{"formula": "ZrS2", "case": "sheet", "xc": "PBE+D3(BJ)", "heat of formation [eV/atom]": -1.59}
{"formula": "CoNi3Al4Si4", "sg": "P21/m", "case": "4 + 4 superlattice", "xc": "MACE-MPA-0 (machine-learned potential)", "B0 [GPa]": 134}
{"formula": "YBiO2Cl2", "sg": "P4mm", "case": "1 + 1 superlattice", "xc": "SevenNet-0 (machine-learned potential)", "Debye temperature (elastic) [K]": 273.9}
{"formula": "rutile titanium(IV) oxide", "xc": "PBEsol", "atomic volume [Å³/atom]": 10.4, "experiment": "volume = 10.41 Å³/atom (diffraction)"}
{"formula": "WTe2 (tungsten(IV) telluride)", "case": "2D sheet, 180°-twisted bilayer with Te in the hollow position", "xc": "HSE06", "ionisation energy [eV]": 5.02}
{"formula": "AgCuIn2S4", "sg": "I-4", "xc": "PBE", "ρ_calc [g/cm^3]": 4.688, "average distance from each atom to its closest neighbor [Å]": 2.407, "a-axis lattice constant [Å]": 5.718, "c lattice constant [Å]": 11.47, "mean interatomic distance between sulfur and its 4 nearest neighbouring atoms [Å]": 2.481}
{"formula": "IrPtNi2GeSi3", "sg": "Pm", "case": "2/2 superlattice", "xc": "PET-OMat-S (machine-learned potential)", "heat of formation [eV/atom]": -0.53}
{"formula": "Cu2OS", "sg": "P-4m2", "xc": "RPBE", "remark": "doubtful: it includes the strain energy of another functional's geometry", "heat of formation [eV/atom]": -0.17}
{"formula": "Mg2PI", "sg": "R3m", "xc": "WC", "CBM effective mass [m_e]": 0.18}
{"formula": "Ba2CuO2Br", "sg": "R-3m", "xc": "B3LYP", "calculated band gap [eV]": 4.22}
{"formula": "SrSeO3 (strontium selenite)", "sg": "P21/m", "xc": "PBEsol", "heat of formation [eV/atom]": -1.97, "experiment": "SrSeO3 (phase not stated): formation enthalpy = -250.4 kcal/mol (298 K)"}
{"formula": "HfSTe", "case": "2D sheet, parallel bilayer, Te-on-Hf stacking", "xc": "LDA", "remark": "doubtful", "work function [eV]": 5.04}